DFT results

We ran OFR2 on RbCuSe (P63/mmc) and found that its calculated band gap is 0.36 eV.

When AgIn₂ (P6₃/mmc) is calculated with DFT-HSE06, the calculated band gap is 0.00 eV. As measured, AgIn2 (C16, I4/mcm) has a band gap of 0 eV (a metal, no gap).

When AgAl₅ (C2/m) is calculated with optB86b-vdW, the calculated band gap is 0.00 eV.

We ran WC on Ba4RhAsBrCl (P2/m) and found that its calculated band gap is 0.81 eV.

When AlSiP (R3m) is calculated with DD-PBE0, the calculated band gap is 1.62 eV.

We ran DFT-r2SCAN on TaRuP (F-43m) and found that its calculated band gap is 0.77 eV.

When Pd₃MgCu₂ (P-3m1) is calculated with r²SCAN+D3(BJ), the calculated band gap is 0.00 eV.

When Rb2NaInF6 (I4/m) is calculated with DFT (LDA), the calculated band gap is 5.30 eV.

When PdAu₂Zn₂ (R-3m) ((0001) biaxial strain, ε = -1.5%) is calculated with DFT-HSE06, the calculated band gap is 0.00 eV.

We ran DFT-r2SCAN on Ag₂LiInBr₂Cl₄ (P1) and found that its calculated band gap is 2.14 eV.

When LaPbO (P4/nmm) is calculated with DFT-HSE06, the calculated band gap is 0.00 eV.

When Mg₂Y (Fd-3m) is calculated with DFT-HSE06, the calculated band gap is 0.00 eV.

When Fr₂Na₃I₅ (C2/m) is calculated with optB86b-vdW, the calculated band gap is 3.36 eV.

When Ni₅PdCu₂ (I4/mmm) is calculated with HSE12s, the calculated band gap is 0.00 eV.

When LaAlSeS (Pm) ((001) biaxial strain, ε = +1.6%) is calculated with DFT-r2SCAN, the calculated band gap is 0.63 eV.

We ran WC on Ca2STe (P4/mmm) and found that its calculated band gap is 1.69 eV.

When B20 iron monosilicide ((001) biaxial strain, ε = +2%) is calculated with DFT-HSE06, the calculated band gap is 1.41 eV. In the lab, unstrained FeSi (cubic, P213) shows a band gap of 0.06 eV (single crystal, electrical resistivity).

We ran HISS on BaCuPF (P4/nmm) (constrained to the BaMnPF lattice) and found that its calculated band gap is 0.00 eV.

When Cd₈S₆SeTe (R3m) (uniaxial [0001] strain of +2%) is calculated with DFT-HSE06, the calculated band gap is 0.43 eV.

When Y3RhAl3Ge2 (P-62m) is calculated with GAM, the calculated band gap is 0.00 eV.

When hexagonal diamond Si (P63/mmc) (-0.5% uniaxial strain along [0001]) is calculated with GFN1-xTB (tight binding), the calculated band gap is 0.45 eV. As measured, unstrained Si (4-layer polytype, P63/mmc) has a band gap of 1.2 eV (optical transmission).

We ran DFT-HSE06 on GaAlBP₃ (P3m1) ((0001) biaxial strain, ε = +0.75%) and found that its calculated band gap is 1.77 eV.

We ran GAM on ZrRh₂Ni (P4/mmm) and found that its calculated band gap is 0.00 eV.

When rock-salt zirconium nitride ((111) biaxial strain, ε = +3%) is calculated with HSEsol, the calculated band gap is 0.00 eV. In the lab, unstrained ZrN (NaCl type, Fm-3m) shows a band gap of 0 eV (a metal, no gap).